Computed values

r²SCAN gives Hf3ScMnN5 in R3m a B_0 of 228 GPa.
r2SCAN+rVV10 predicts that CsAsSeS5 in Pmn21 has a B_0 of 12 GPa.
r²SCAN predicts that Zn4B6O13 in I-43m has a B_0 of 201 GPa. As measured, it has a bulk modulus of 196 GPa (from ultrasonic elastic constants).
r²SCAN gives Ta29AsN50 in Cm a B_0 of 252 GPa.
r2SCAN+U+rVV10 gives CuNaO2 in P21/c a B_0 of 81 GPa.
r²SCAN gives Sr3Ca4Zn8Os(CO3)16 in R-3 a B_0 of 103 GPa.
r²SCAN gives W4TiC5 in P63/mmc a B_0 of 375 GPa.
r2SCAN+rVV10 predicts that Bi2NiSrBa4 in Pbam has a B_0 of 27 GPa.
r²SCAN predicts that CdCa3O4 in C2/m has a B_0 of 123 GPa.
r2SCAN+rVV10 predicts that Au3ZnO4 in R-3m has a B_0 of 73 GPa.
r²SCAN gives BaTi2As2O in P4/mmm a B_0 of 80 GPa.
r2SCAN+rVV10 gives Ge11Se20F4 in P-4 a B_0 of 19 GPa.
r2SCAN+rVV10 predicts that SnPbK2IBrCl4 in P-1 has a B_0 of 18 GPa.
r2SCAN+rVV10 gives AlGaMgTe2Se2 in C2 a B_0 of 36 GPa.
r²SCAN predicts that Cs2Ba2TiNb2O10 in Cmcm has a B_0 of 57 GPa.
r²SCAN predicts that BeLi2GeS4 in I-4 has a B_0 of 52 GPa.
r2SCAN+rVV10 gives Al3YTe6 in P-31c a B_0 of 12 GPa.
r2SCAN+rVV10 gives IrSr3O6 in R-3 a B_0 of 110 GPa.
r²SCAN predicts that Hf7Sr2C7O2 in I4/mmm has a B_0 of 136 GPa.
r2SCAN+U gives Cu3Nb2O8 in P-1 a B_0 of 121 GPa.
r2SCAN+U gives Co8UO32S7 in Cmm2 a B_0 of 77 GPa.
r²SCAN gives Hf9K2N12 in C2/m a B_0 of 132 GPa.
r2SCAN+rVV10 predicts that Be2GeSiAs4 in I-4 has a B_0 of 82 GPa.
r²SCAN gives AgThAsO in P4/nmm a B_0 of 117 GPa.
r²SCAN predicts that Ta2ZrO7 in C2/c has a B_0 of 147 GPa.
r2SCAN+rVV10 predicts that AlHg2Mg2LiS6 in P1 has a B_0 of 52 GPa.
r²SCAN gives WHfC2 in R-3m a B_0 of 316 GPa.
r²SCAN gives AgGe23O47 in Pm a B_0 of 232 GPa.
r²SCAN predicts that Hf7TeO16 in C2 has a B_0 of 94 GPa.
r²SCAN gives AlTc7Nb6 in R-3 a B_0 of 244 GPa.
r²SCAN predicts that NdPrLi2Te4 in P2/m has a B_0 of 34 GPa.
r²SCAN predicts that Sr2AuAl7 in P-4m2 has a B_0 of 63 GPa.